[SevenNet-0+D3(BJ) (machine-learned potential)] monoclinic indium gallium selenide InGa3Se4 in Cm: volume = 26.0 Å³ per atom
[PW91] Nb3Ir in Pm-3n: volume = 17.5 Å³ per atom; vs experiment: volume = 16.92 Å³/atom (diffraction)
[DFT-PBEsol] L12 AgPt3 in Pm-3m: volume = 15.3 Å³ per atom; vs experiment: volume = 14.83 Å³/atom (diffraction)
[DFT-PBE] monoclinic palladium nickel germanide PdNiGe2 in P2_1/m: volume = 15.2 Å³ per atom